Calculated properties

Q: What does LMBJ give for triclinic F<sub>4</sub>H<sub>5</sub>InNO (P-1)?
A: The computed widest band gap in the vicinity of the Fermi level is 8.306 eV and the computed E<sub>LUMO</sub> − E<sub>HOMO</sub> is 8.306 eV.

Q: What does TASK give for Ir substituting for Ga in rock-salt GaN (Fm-3m) (1 in 27)?
A: The computed widest band gap in the vicinity of the Fermi level is 1.292 eV and the computed E<sub>LUMO</sub> − E<sub>HOMO</sub> is 1.292 eV.
In the lab, undoped GaN (2H, P63mc) shows a band gap of 3.39 eV (300 K).

Task: estimate the HSE result for ZnGeO3 (Pnma).
Answer: computed widest band gap in the vicinity of the Fermi level 3.969 eV and computed E<sub>LUMO</sub> − E<sub>HOMO</sub> 3.969 eV

Task: estimate the HSE result for substitutional aluminum on the gallium site (site 4 of 4) in rhombohedral AsGa<sub>6</sub>Sb<sub>5</sub> (R3) (sublattice concentration 1/12).
Answer: computed widest band gap in the vicinity of the Fermi level 0.519 eV and computed E<sub>LUMO</sub> − E<sub>HOMO</sub> 0.519 eV

Task: estimate the mBEEF result for alpha-Ga<sub>2</sub>O<sub>3</sub> (R-3c).
Answer: computed widest band gap in the vicinity of the Fermi level 3.484 eV and computed E<sub>LUMO</sub> − E<sub>HOMO</sub> 3.484 eV
Measurements on Ga2O3 (R-3c) find a band gap of 5.1 eV (α, corundum).

Q: What does r²SCAN give for a neutral O interstitial in Li2SrSiO4 (I-42m) (32-atom cell)?
A: The computed widest band gap in the vicinity of the Fermi level is 5.113 eV and the computed E<sub>LUMO</sub> − E<sub>HOMO</sub> is 5.113 eV.

Task: estimate the LDA result for neutral interstitial chlorine in trigonal Cl<sub>6</sub>MnNi (P-31m) (periodic cell with 24 atoms).
Answer: computed widest band gap in the vicinity of the Fermi level 0.529 eV and computed E<sub>LUMO</sub> − E<sub>HOMO</sub> 0.529 eV

Task: estimate the HSE result for substitutional phosphorus on the bismuth site in monoclinic BaBiLaNiO<sub>6</sub> (Cm) (sublattice concentration 1/4).
Answer: computed widest band gap in the vicinity of the Fermi level 1.496 eV, computed E<sub>LUMO</sub> − E<sub>HOMO</sub> 1.496 eV, net μ<sub>spin</sub> per cell 8 μ_B and largest local spin magnetic moment μ<sub>spin</sub> 1.731 μ_B

Q: What does GGA-PBEsol give for neutral interstitial gallium in monoclinic BGaP<sub>2</sub> (Pm) (periodic cell with 24 atoms)?
A: The computed widest band gap in the vicinity of the Fermi level is 0.369 eV and the computed E<sub>LUMO</sub> − E<sub>HOMO</sub> is 0.000 eV.

Q: What does TM give for Pb substituting for Zr in monoclinic ZrO2 (P21/c) (1 in 8)?
A: The computed widest band gap in the vicinity of the Fermi level is 2.485 eV and the computed E<sub>LUMO</sub> − E<sub>HOMO</sub> is 2.485 eV.
Experimentally, undoped ZrO2 (P21/c) has a band gap of 5.5 eV.

Q: What does HISS give for orthorhombic KNaO<sub>6</sub>Ta<sub>2</sub> (Amm2) (remark: doubtful)?
A: The computed widest band gap in the vicinity of the Fermi level is 4.454 eV and the computed E<sub>LUMO</sub> − E<sub>HOMO</sub> is 4.454 eV.

Task: estimate the r²SCAN result for substitutional phosphorus on the sulfur site in monoclinic Ag<sub>2</sub>Al<sub>2</sub>SSe<sub>3</sub> (C2) (sublattice concentration 1/4).
Answer: computed widest band gap in the vicinity of the Fermi level 1.356 eV and computed E<sub>LUMO</sub> − E<sub>HOMO</sub> 0.518 eV

Q: What does HSE give for a neutral Cd vacancy in Cd2Zn2SSe3 (Amm2) (32-atom cell) (remark: doubtful: the moment doesn't fit the electron count, so bands are partly filled on this k-mesh)?
A: The computed widest band gap in the vicinity of the Fermi level is 1.464 eV, the computed E<sub>LUMO</sub> − E<sub>HOMO</sub> is 0.000 eV, the net μ<sub>spin</sub> per cell is 1.5 μ_B and the largest local spin magnetic moment μ<sub>spin</sub> is 0.277 μ_B.

Task: estimate the M05-2X result for a neutral selenium antisite on the lead site (site 4 of 4) in triclinic Pb<sub>8</sub>S<sub>5</sub>Se<sub>3</sub> (P-1) (periodic cell with 32 atoms).
Answer: computed widest band gap in the vicinity of the Fermi level 2.826 eV and computed E<sub>LUMO</sub> − E<sub>HOMO</sub> 2.826 eV

Task: estimate the GW (G₀W₀@r²SCAN) result for substitutional thallium on the aluminum site in chalcopyrite AlCuSe<sub>2</sub> (I-42d) (sublattice concentration 1/10).
Answer: computed widest band gap in the vicinity of the Fermi level 1.154 eV and computed E<sub>LUMO</sub> − E<sub>HOMO</sub> 1.154 eV
When undoped AlCuSe2 (I-42d) is measured, the band gap is 2.65 eV.

Task: estimate the optB88-vdW result for monoclinic Ge<sub>2</sub>O<sub>7</sub>SrZr (C2).
Answer: computed widest band gap in the vicinity of the Fermi level 4.024 eV and computed E<sub>LUMO</sub> − E<sub>HOMO</sub> 4.024 eV